orthorhombic cadmium zirconium oxide (Cd2ZrO4) [Imma, #74] by DFT (LDA) -> volume 13.8 A^3/atom
SrMg2P2O8 [R-3] by hybrid DFT (HSE06) -> theoretical E_gap 7.43 eV
Ca2PdIn [P4/mmm] by r²SCAN-L -> formation enthalpy -0.57 eV/atom
trigonal Nb3Ru2Mo4 intermetallic [P-3m1, #164] by DFT-PBEsol -> C44 106.7 GPa, Poisson's ratio (Hill) 0.328, aggregate compressional wave velocity VP 6.132 km s⁻¹, polycrystalline transverse sound velocity 3.100 km s⁻¹, θD from the mean sound velocity 414.7 K
monoclinic cadmium mercury zinc telluride (Cd2HgZnTe4) [Pm, #6] by DFT (LDA) (remark: doubtful: the gap is so narrow that the bands may be inverted) -> effective mass of electrons 0.03 m_e
CaAl2GaSi [I4mm] by LDA (VWN) -> N(E) within ~0.2 eV of EF 0.449 states/eV per atom
tetragonal ordered MoGe0.4Si0.6 [P4/mmm, #123] by DFT (LDA) (remark: doubtful: it includes the strain energy of another functional's geometry) -> formation enthalpy -0.07 eV/atom
monoclinic CoSn intermetallic [P2_1/m, #11], on the lattice of AuSn by PET-OMat-S (machine-learned potential) -> lowest Γ-point phonon frequency excluding acoustic modes (imaginary reported as negative) 36.34 cm-1
hexagonal potassium phosphide (K3P) [P6_3/mmc, #194], +1.2% biaxial strain in the (0001) plane by vdW-DF-cx -> volume 35.4 A^3/atom
B19 WIr, -0.75% biaxial strain in the (100) plane by hybrid DFT (HSE06) -> lowest Γ-point phonon frequency excluding acoustic modes (imaginary reported as negative) 75.04 cm-1
hexagonal zirconium ruthenium silicide (ZrRu6Si4) [P-6m2, #187] by MACE-MPA-0 (machine-learned potential) -> formation enthalpy -0.61 eV/atom
BaSrAuAs [F-43m] by DFT (LDA) -> formation enthalpy -0.96 eV/atom
FeSi-type RuSi [P213], -1% biaxial strain in the (111) plane by GAM (remark: without LO-TO splitting) -> highest Γ-point phonon frequency 488 cm-1
tetragonal YNi2GeAs [I4mm, #107] by PET-OMat-S (machine-learned potential) -> B0 114 GPa
orthorhombic La2Co4Sb3As [Amm2, #38] by MACE-MPA-0 (machine-learned potential) -> volume 19.7 A^3/atom
Ca4MgTe3S2 [Imm2] by SevenNet-l3i5+D3(BJ) (machine-learned potential) (remark: doubtful: the cell and its end members may not have kept one structure) -> mixing energy relative to Ca4MgS5 and Ca4MgTe5 in the Immm structure 50.19 meV/atom
trigonal CaZrTeO6 [P312, #149] by DFT (r2SCAN) -> ρ 4.778 g/cm3, mean distance to the closest neighbouring atom 2.005 Å, cell length a 5.372 Å, c 4.936 Å, average Zr-site bond length (6 nearest neighbors) 2.103 Å
tetragonal tantalum gallium phosphide (TaGaP) [P4/nmm, #129] by hybrid DFT (HSE06) -> theoretical E_gap 0.00 eV
monoclinic Ga2S2Te [Cc, #9], +3% uniaxial strain along [100] by evGW0@PBEsol -> theoretical E_gap 2.98 eV
tetragonal hafnium zirconium silicide (HfZrSi) [P4/nmm, #129] by DFT (r2SCAN) -> lowest Γ-point phonon frequency excluding acoustic modes (imaginary reported as negative) 97.30 cm-1
YInS3 [Cmc21] by PET-OMat-S+D3(BJ) (machine-learned potential) -> lowest Γ-point phonon frequency excluding acoustic modes (imaginary reported as negative) 25.90 cm-1
Mg2ZnO3 [Cc], +2.4% biaxial strain in the (001) plane by DFT-PBEsol -> E(ε) − E(0) 10.21 meV/atom, average in-plane stress (tensile positive) 5.611 GPa
tetragonal KCdPO4 [I-4, #82] by TASK -> effective mass of electrons 0.68 m_e
orthorhombic silver telluride (Ag2Te) [P2_12_12_1, #19] by DFT-PBEsol -> volume 22.0 A^3/atom [measured: Ag2Te (P21/c): volume = 22.58 Å³/atom (295 K, diffraction)]
LiCa2PSe [P4/mmm] by r²SCAN+D3(BJ)-ATM -> direction-averaged optical dielectric constant 6.022, polarization-averaged long-wavelength refractive index 2.454
tetragonal Nb6Mo4CoRu intermetallic [I4/mmm, #139] by DFT-PBEsol -> theoretical E_gap 0.00 eV
tetragonal Ce4Mn4SiGe3 [I4mm, #107] by HISS -> N(E) within ~0.4 eV of EF 0.628 states/eV per atom
triclinic RbTlSiSe3 [P1, #1] by MACE-MPA-0 (machine-learned potential) -> formation enthalpy -0.75 eV/atom
rhombohedral SnGeSeTe [R3m, #160], -1.5% biaxial strain in the (0001) plane by mBJ -> theoretical smallest valence-to-conduction band gap at the same k-point 0.667 eV
monoclinic Mo3SSe4Te [Cm, #8], -3.6% biaxial strain in the (100) plane by DFT (LDA) -> E(ε) − E(0) 23.65 meV/atom, average in-plane stress (tensile positive) -5.708 GPa
trigonal aluminum scandium indium nitride (AlSc2In3N6) [P3m1, #156] by DFT (LDA) -> theoretical E_gap 1.54 eV
hexagonal magnesium lutetium nitride (MgLu2N) [P6_3/mmc, #194] by DFT-PBEsol -> room-temperature resistivity 35.1 micro-ohm cm